Within PBEsol, monoclinic RuNb<sub>3</sub> [P2<sub>1</sub>/m] (remark: doubtful: it relaxed to a cell whose proportions differ from the given one's by over 8%) is found to have a formation energy of -0.1 eV per atom.
rhombohedral Pb<sub>3</sub>Zn<sub>2</sub>S<sub>4</sub>Se [R3m] was studied in MACE-MPA-0+D3(BJ) (machine-learned potential), where its formation energy equals -0.5 eV per atom.
Within PBEsol, monoclinic Ge<sub>3</sub>SnSSe<sub>3</sub> [Cm] is found to have a formation energy of -0.3 eV per atom.
Within PBEsol, Li2Ga2Se3S [Fmm2] is found to have a formation energy of -0.8 eV per atom.
Within r²SCAN, Ga3Al4P6As [R3m] is found to have a formation energy of -0.6 eV per atom.
Within r²SCAN, CsKI2O6 [Pm] is found to have a formation energy of -1.1 eV per atom.
trigonal Ba<sub>6</sub>W<sub>3</sub>O<sub>14</sub> [P3] was studied in PBEsol (remark: doubtful: it relaxed to a cell whose proportions differ from the given one's by over 8%), where its formation energy equals -2.6 eV per atom.
SnBr2I2 [C2/c] was studied in PET-OMAD-S+D3(BJ) (machine-learned potential), where its formation energy equals -0.8 eV per atom.
orthorhombic LaRuRhPt<sub>3</sub> [Imma] was studied in r²SCAN, where its formation energy equals -0.6 eV per atom.
trigonal PbHgS<sub>2</sub> [P3m1] was studied in PET-OMat-S (machine-learned potential), where its formation energy equals -0.3 eV per atom.
Within rev-vdW-DF2, AlGeSb [P-3m1] (remark: doubtful: it includes the strain energy of another functional's geometry) is found to have a formation energy of 0.0 eV per atom.
Within MACE-MPA-0+D3(BJ) (machine-learned potential), monoclinic In<sub>3</sub>Al<sub>2</sub>PSb<sub>4</sub> [C2] is found to have a formation energy of -0.1 eV per atom.
Within PBEsol, orthorhombic Ba<sub>3</sub>Ni<sub>2</sub>O<sub>5</sub> [Immm] is found to have a formation energy of -1.9 eV per atom.
TaMnNi6 [P4/mmm] was studied in r²SCAN, where its formation energy equals -0.3 eV per atom.
tetragonal Ag<sub>2</sub>Li<sub>2</sub>TiS<sub>4</sub> [I-42m] was studied in PBEsol, where its formation energy equals -0.9 eV per atom.
Within PET-OMAD-S (machine-learned potential), orthorhombic K<sub>2</sub>TeI<sub>2</sub>Br<sub>2</sub> [Pmmn] is found to have a formation energy of -1.1 eV per atom.
Within PET-MAD-S 1.6+D3(BJ) (machine-learned potential), rhombohedral tripotassium hexafluoroaluminate [R-3] is found to have a formation energy of -3.5 eV per atom. Experimentally, K3AlF6 (I41/a) has a formation enthalpy of -3326.3 kJ/mol (298 K).
Within PBEsol+D3, tetragonal LaBaO<sub>2</sub>Br [I4mm] (remark: doubtful: it includes the strain energy of another functional's geometry) is found to have a formation energy of -3.0 eV per atom.
Within PET-OMat-S+D3(BJ) (machine-learned potential), In4Te3 [Pnnm] is found to have a formation energy of -0.3 eV per atom. When it is measured, the formation enthalpy is -235.5 kJ/mol (powder, 298.15 K, bomb calorimetry of the reaction with Te to InTe).
tetragonal Au<sub>5</sub>Ga<sub>3</sub> [P4/mmm] was studied in MACE-MPA-0 (machine-learned potential), where its formation energy equals -0.1 eV per atom.
Within PBEsol, tetragonal Zn<sub>3</sub>NbAu<sub>4</sub> [P4/mmm] is found to have a formation energy of -0.2 eV per atom.
C15 KBi<sub>2</sub> was studied in MACE-MPA-0 (machine-learned potential), where its formation energy equals -0.3 eV per atom.
tetragonal Cs<sub>2</sub>Sr<sub>2</sub>PAs [P4mm] was studied in PET-OMAD-S (machine-learned potential), where its formation energy equals -0.8 eV per atom.
Within LDA, trigonal Cu<sub>2</sub>MnAlO<sub>4</sub> [P-3m1] (remark: doubtful: it includes the strain energy of another functional's geometry) is found to have a formation energy of -1.9 eV per atom.
rhombohedral Ta<sub>5</sub>Pb<sub>2</sub>C<sub>3</sub> [R-3m] was studied in SG4 (remark: doubtful: it includes the strain energy of another functional's geometry), where its formation energy equals -0.3 eV per atom.
Within rVV10, triclinic C<sub>18</sub>H<sub>4</sub>I<sub>4</sub>N<sub>4</sub>S<sub>4</sub> [P-1] is found to have a formation energy of 0.1 eV per atom.
Within r²SCAN, orthorhombic V<sub>3</sub>Ge [Cmcm] is found to have a formation energy of -0.3 eV per atom. Experiment gives V3Ge (cubic, Pm-3n) a formation enthalpy of -141.2 kJ/mol, or -0.3659 eV/atom (298 K).
Within PET-OMat-S (machine-learned potential), tetragonal Lu<sub>4</sub>ScTl<sub>5</sub> [P4/mmm] (remark: doubtful: it relaxed to a cell whose proportions differ from the given one's by over 8%) is found to have a formation energy of -0.3 eV per atom.
tetragonal Au<sub>2</sub>CdZn [P4/mmm] was studied in SevenNet-l3i5 (machine-learned potential) (remark: doubtful: it relaxed to a cell whose proportions differ from the given one's by over 8%), where its formation energy equals -0.2 eV per atom.
Within MACE-MPA-0 (machine-learned potential), tetragonal V<sub>7</sub>Ni [I4/mmm] is found to have a formation energy of 0.0 eV per atom.
tetragonal Rh<sub>3</sub>Au<sub>5</sub> [I-4m2] was studied in WC (remark: doubtful: it includes the strain energy of another functional's geometry), where its formation energy equals 0.2 eV per atom.
Within SevenNet-0 (machine-learned potential), CaCoAgSi2 [I-4m2] is found to have a formation energy of -0.3 eV per atom.